| Compound | Symmetry | Method | Result | observed |
|---|---|---|---|---|
| K<sub>2</sub>BaSiO<sub>4</sub> | Pmn2<sub>1</sub> | r2SCAN | mass density 3.76 g cm⁻³; atomisation energy per atom 5.08 eV per atom | - |
| Ti<sub>2</sub>W<sub>4</sub>Ni<sub>3</sub>B<sub>6</sub> | Immm | r2SCAN | B<sub>0</sub> 306 GPa | - |
| perovskite YRuO<sub>3</sub> | - | r2SCAN | maximum altermagnetic spin splitting 0.12 eV; average altermagnetic (AM) splitting of opposite-spin bands 0.016 eV; stabilization energy of the best altermagnetic state over the best non-altermagnetic state 3.0 meV per magnetic atom | - |
| BaTa<sub>2</sub>Se<sub>4</sub> | Cmm2 | r²SCAN+rVV10 | formation energy per atom -1.31 eV per atom | - |
| Ta<sub>4</sub>WReB<sub>4</sub> | P4/m | PBE | rigidity modulus 202 GPa; Young's modulus 495 GPa | - |
| defect chalcopyrite ZnGa2Te4 | I-4 | r²SCAN+rVV10 | net magnetic moment μ 0.00 μB per atom | - |
| Li<sub>4</sub>GeO<sub>3</sub>(O<sub>2</sub>) | Pmn2<sub>1</sub> | the RPA on the volume (on PBEsol's orbitals) | V<sub>RPA</sub> 8.49 Å³/atom | - |
| Rb2CdPb | Cmcm | r2SCAN | average volume per atom 43.1 Å³/atom | - |
| GdBi6Te2 | P-3m1 | r2SCAN | mass density 8.53 g cm⁻³; E<sub>hull</sub> (compound itself excluded from the hull) 33 meV/atom; atomisation energy per atom 2.93 eV per atom; N(E<sub>F</sub>) 0.30 per eV per atom | - |
| FrFeCoAs<sub>2</sub> | P4/nmm | PBE | formation energy per atom -0.29 eV per atom | - |
| Eu2O3 | R-3c | the Hubbard-I limit (on PBEsol, with multiplets scaled to measurement) | E<sub>CT</sub> (VB → 4f) 3.3 eV; mean lanthanide oxidation state in the Hubbard-I limit 3 | - |
| PaOF<sub>3</sub> | Cm | r²SCAN+rVV10 | calculated VBM–CBM gap 3.51 eV | - |
| CrWF<sub>6</sub> | R-3 | r²SCAN+U | maximum local magnetic moment 2.36 Bohr magnetons; μ_0M_s 0.00 T; energy gain of the FM state over the most stable alternative spin configuration -4 meV per magnetic atom | - |
| YCdGa | P6<sub>3</sub>mc | r2SCAN | average volume per atom 22.4 Å³/atom | - |
| Ca<sub>4</sub>MnO<sub>5</sub> | R-3m | HSE06 | average volume per atom 13.2 Å³/atom | - |
| WMoS<sub>3</sub> | R3m | r²SCAN+rVV10 | mass density 7.51 g cm⁻³; E<sub>hull</sub> (compound itself excluded from the hull) 323 meV/atom; atomisation energy per atom 5.27 eV per atom; N(E<sub>F</sub>) 0.73 per eV per atom | - |
| LiZnN | F-43m | HSE06 | average volume per atom 9.6 Å³/atom | volume 9.67 Å³/atom (diffraction) |
| MgSO<sub>4</sub> | I4<sub>1</sub>/amd | PBE | formation energy per atom -1.83 eV per atom | MgSO4 (phase not stated): formation enthalpy -1278 kJ/mol (298 K) |
| KAlSiS<sub>4</sub> | I-4 | DD-RSH-CAM | calculated VBM–CBM gap 6.06 eV | - |
| HgCl | Fdd2 | r²SCAN+rVV10 | average volume per atom 26.6 Å³/atom | HgCl (I4/mmm): volume 27.35 Å³/atom (diffraction) |
| LiV<sub>2</sub>Cl<sub>5</sub> | C222<sub>1</sub> | r²SCAN+U+rVV10 | formation energy per atom -1.67 eV per atom | - |
| KNiVO<sub>4</sub> | Pna2<sub>1</sub> | r2SCAN | formation energy per atom -2.10 eV per atom | - |
| Na<sub>5</sub>Fe<sub>3</sub>O<sub>8</sub> | C2/m | r2SCAN | calculated smallest valence-to-conduction band separation at the same k-point 0.50 eV | - |
| K<sub>7</sub>Pb<sub>8</sub> | R-3m | r2SCAN | calculated VBM–CBM gap 0.00 eV | - |
| CsBiCdTe<sub>3</sub> | Cmcm | HSE06 | formation energy per atom -0.66 eV per atom | - |
| LiPt | R-3m | r2SCAN | net magnetic moment μ 0.00 μB per atom | - |
| Rb2CrF4 | I4/mmm | r²SCAN+U | maximum local magnetic moment 3.16 Bohr magnetons; μ_0M_s 0.00 T; energy gain of the FM state over the most stable alternative spin configuration -3 meV per magnetic atom | - |
| NiMnAc<sub>2</sub>O<sub>6</sub> | Fm-3m | PBE+U | maximum local magnetic moment 2.83 Bohr magnetons; μ_0M_s 0.47 T; energy gain of the FM state over the most stable alternative spin configuration 48 meV per magnetic atom | - |
| MgPtSi | Pnma | PBE | net magnetic moment μ 0.00 μB per atom | - |
| Cs<sub>2</sub>HfF<sub>6</sub> | P-3m1 | PBEsol | net magnetic moment μ 0.00 μB per atom | - |
| TaVW<sub>2</sub>B<sub>6</sub> | I4<sub>1</sub>md | r2SCAN | B<sub>0</sub> 330 GPa | - |
| La<sub>3</sub>Pd<sub>4</sub>Zn<sub>4</sub> | Immm | r2SCAN | average volume per atom 20.5 Å³/atom | - |